DFT results

## InGa4As5 in Imm2, (100) surface, 8.3 Å film
WC results
E_vac − E_CBM: 3.94 eV

## monoclinic ordered In0.5Ga0.5Se in No. 8, two-dimensional (2D) nanosheet, number of layers: 1
HSE06@PBE results
remark: doubtful
E_vac − E_CBM: 3.32 eV

## trigonal GaAlNAs(11-20) in No. 156, 7.1 Å slab
DFT-PBEsol results
E_vac − E_CBM: 4.49 eV

## InCu3O2 in R-3m, (0001) surface, 13.1 Å film
DFT-PBEsol results
E_vac − E_CBM: 3.85 eV

## monoclinic BiSb3Se2Te4 in No. 8, two-dimensional (2D) nanosheet, number of layers: 1
PBEsol+D3(BJ) results
E_vac − E_CBM: 4.37 eV

## ST12 germanium(001), slab thickness 5.4 Å, H-passivated
DFT-PBEsol results
E_vac − E_CBM: 3.45 eV

## tetragonal ordered Sc0.5In0.5N(110) in No. 123, 9.0 Å slab
DFT-HSE06 results
E_vac − E_CBM: 3.12 eV

## orthorhombic ordered Sn0.25Si0.75(100) in No. 31, slab thickness 4.0 Å, H-passivated
DFT (LDA) results
E_vac − E_CBM: 3.06 eV

## GeSb2S4, two-dimensional (2D) nanosheet
DFT (LDA) results
remark: doubtful
E_vac − E_CBM: 6.09 eV

## orthorhombic lanthanum orthotantalate(010), 22.5 Å slab
DFT-PBE results
E_vac − E_CBM: 2.76 eV

## monoclinic caustic soda(010) in No. 11, 8.4 Å slab
HSE06@PBE results
E_vac − E_CBM: 1.34 eV

## hexagonal tungsten disulphide in No. 194, two-dimensional (2D) nanosheet, number of layers: 3
PBE+D3(BJ) results
E_vac − E_CBM: 4.01 eV
experiment: WS2 (R3m): electron affinity 3.62 eV (film, 1 layer, inverse photoemission with UPS)